Ag$_{2}$GaInTe$_{4}$ in #121 | r2SCAN | lattice constant a: 6.286 Å | lattice constant c: 13.09 Å
CuMgPtSc in #216 | r2SCAN | lattice constant a: 6.395 Å
pentavanadium octasulfide in #12, Cu substitutional on vanadium (Cu$_\text{V}$) (site 1 of 3), 1-in-10 replacement | PBEsol | lattice constant a: 11.09 Å | lattice constant b: 6.494 Å | lattice constant c: 7.767 Å | mean distance from the doped site to its 6 nearest neighbours: 2.391 Å | change in volume per atom: 0.182 %
CuZn$_{8}$ in #139, Ga substitutional on Zn (GaZn) (next to 2 Cu and 10 Zn), 1-in-24 replacement | r2SCAN | lattice constant a: 8.113 Å | lattice constant c: 3.794 Å | mean distance from the doped site to its 12 nearest neighbours: 2.709 Å | change in volume per atom: 0.842 %
chalcopyrite cadmium tin phosphide | r2SCAN | lattice constant a: 5.932 Å | lattice constant c: 11.60 Å; vs expt.: a = 5.9 Å
BiLi$_{2}$Te$_{4}$Y in #10, Mg substitutional on Bi (MgBi), 1-in-4 replacement | r2SCAN | lattice constant a: 7.484 Å | lattice constant b: 4.325 Å | lattice constant c: 7.594 Å | mean distance from the doped site to its 6 nearest neighbours: 3.024 Å | change in volume per atom: -1.941 %
1T-platinum diselenide | r2SCAN+D3(BJ) | lattice constant a: 3.729 Å | lattice constant c: 5.238 Å; vs expt.: a = 3.728, c = 5.081 Å (1T)
Sr5Cu3 in Fmmm, Pd substituting for Cu (8-fold site), 1 in 12 | r2SCAN | lattice constant a: 11.47 Å | lattice constant b: 11.47 Å | lattice constant c: 15.94 Å | mean distance from the doped site to its 8 nearest neighbours: 3.389 Å | change in volume per atom: -0.803 %
Ni$_{2}$P$_{3}$Ti$_{4}$ in #38 | r2SCAN | lattice constant a: 3.460 Å | lattice constant b: 10.77 Å | lattice constant c: 6.315 Å
Cu$_{2}$LaO$_{4}$Y in #164, F substitutional on O (FO) (site 2 of 2), 1-in-16 replacement | r2SCAN | lattice constant a: 3.717 Å | lattice constant c: 11.29 Å | mean distance from the doped site to its nearest neighbour: 2.065 Å | change in volume per atom: 0.962 %
HfN$_{4}$Ti$_{2}$Zr in #123, Mo substitutional on Ti (MoTi), 1-in-8 replacement | r2SCAN | lattice constant a: 3.129 Å | lattice constant c: 8.838 Å | mean distance from the doped site to its 6 nearest neighbours: 2.282 Å | change in volume per atom: 0.184 %
Ge$_{2}$Ir$_{2}$La in #129 | r2SCAN | lattice constant a: 4.288 Å | lattice constant c: 10.18 Å | density: 11.86 g/cm³ | mean distance to the nearest neighbour: 2.650 Å | mean distance from Ge to its 4 nearest neighbours: 2.505 Å; vs expt.: a = 4.273, c = 10.134 Å (CaBe2Ge2 type)